Within PET-OMat-S (machine-learned potential), VOsSb (F4̄3m) is found to have an atomic volume of 18.8 Å3/atom. Within WC, Ca₄YScS₆ (C2/m) (using the Ca₄YScSe₆ cell parameters) is found to have a density of states within about 0.4 eV of the Fermi energy of 0.423 states/eV per atom. Within LDA, Pb₇Si (R3m) is found to have an atomic volume of 34.7 Å3/atom. Pd₂Co₅NiGe₄ (Fmm2) was studied in r2SCAN (remark: doubtful), where its bulk modulus K equals 159 GPa. C11b MoGe₂ (uniaxially strained by -1.6% along [001]) was studied in HSE06, where its calculated energy band gap equals 0.00 eV. Experiment gives unstrained MoGe2 (phase not stated) a band gap of 0 eV (metallic, no gap). Zn3SeTe2 (I-4m2) was studied in PBEsol+D3, where its formation energy from the elements equals -0.44 eV atom⁻¹. Within PBE0-1/3, Cd₃Hg₂S₂Te₃ (Imm2) is found to have a calculated minimum direct band gap of 1.690 eV. Within PBEsol, LaPdCuGa (R3m) is found to have a ΘD (elastic) of 231.4 K. In3Al2P4N (Imm2) was studied in PBEsol, where its bulk modulus K equals 85 GPa. Within SCAN+rVV10, rhombohedral WS₂ (uniaxially strained by +2.4% along [11̄00]) is found to have a strain energy of 6.803 meV atom⁻¹ and a longitudinal stress in uniaxial tension (+) or compression (−) of 5.430 GPa. In₄Ga₂P₃As₃ (P3m1) was studied in r2SCAN50, where its calculated energy band gap equals 3.02 eV. CdNi₂Ga (P4/mmm) (using the MgNi₂Ga cell parameters) was studied in PBEsol, where its bulk resistivity × MFP, basal plane equals 7.125 10⁻¹⁶ Ω m² and its (ρλ)_c equals 8.301 10⁻¹⁶ Ω m². Within PET-MAD-S 1.6 (machine-learned potential), HfZr2N3 (P-6m2) is found to have a min. optical phonon freq. at Γ (imag. as negative) of 71.09 cm-1. Zn₃PCl₃ (Pm) was studied in PET-OMat-S (machine-learned potential), where its formation energy from the elements equals -0.94 eV atom⁻¹. Within HSE06, Ruddlesden-Popper Sr₃Fe₂O₆ ([001]–[110] shear strain: +4.5%) (remark: not the ground state) is found to have a maximum spin magnetic moment on a single atom of 3.982 μB, a strain energy of 4.886 meV atom⁻¹ and a τ of 2.502 GPa. Al₃InS₆ (Cm) (biaxially strained by +3% in the (001) plane) was studied in r2SCAN+D4, where its calculated minimum direct band gap equals 3.037 eV. Hg₄SSeTe₂ (Amm2) was studied in r2SCAN, where its min. optical phonon freq. at Γ (imag. as negative) equals 11.13 cm-1. Within r2SCAN, Fr₄Au₄Se₃S (Imm2) (under 3 GPa) is found to have an average high-frequency dielectric constant of 4.882 and an orientationally averaged refractive index in the long-wavelength limit of 2.210. Within rMS-RPBEl, KN₃ (R3̄m) is found to have an atomic volume of 23.2 Å3/atom. As measured, KN3 (I4/mcm) has a volume of 16.62 Å³/atom (diffraction). K₂TeO₄ (I4/mmm) was studied in LAK, where its calculated energy band gap equals 2.17 eV. ZnN6 (P21/c) (-1.5% uniaxial strain along [010]) was studied in DD-r2SCANH, where its calculated minimum direct band gap equals 6.995 eV. La₂HfN (Immm) was studied in WC, where its density of states within about 0.2 eV of the Fermi energy equals 0.919 states/eV per atom and its average electron speed at the Fermi level equals 2.995 10⁵ m/s. Within LDA, LaAlSi (P6̄m2) is found to have a min. optical phonon freq. at Γ (imag. as negative) of 102.3 cm-1. Within r2SCAN, Ba2IrZnO6 (Fm-3m) (at 12 GPa) (remark: not the ground state) is found to have a magnetization M of 0.30 μB/atom. Within PBEsol, SiS₂ (P6₃22) is found to have a calculated energy band gap of 1.35 eV. ZnTe (P6₃mc) (under 2 GPa) was studied in RS-DDH, where its calculated minimum direct band gap equals 2.293 eV. Measurements on ZnTe (zincblende, F-43m) at ambient pressure find a band gap of 2.3 eV. Within LDA+U, Rb₂Cu₂HfS₄ (C222) (uniaxially strained by +3% along [001]) is found to have an atomic volume of 22.7 Å3/atom. AuCu (I4₁/amd) was studied in r2SCAN, where its min. optical phonon freq. at Γ (imag. as negative) equals 97.35 cm-1. Within mBEEF, ScRhNiCu (F4̄3m) is found to have an atomic volume of 13.8 Å3/atom. Within r2SCAN+D3(BJ), WC-type NbN (uniaxially strained by -1% along [112̄0]) is found to have an atomic volume of 10.7 Å3/atom. Experiment gives unstrained NbN (P-6m2) a volume of 10.44 Å³/atom (diffraction). CaAgPO₄ (I4̄) was studied in B1WC, where its atomic volume equals 16.2 Å3/atom. CoSi₂ (I4/mcm) was studied in HSE06, where its density of states within about 0.2 eV of the Fermi energy equals 0.225 states/eV per atom.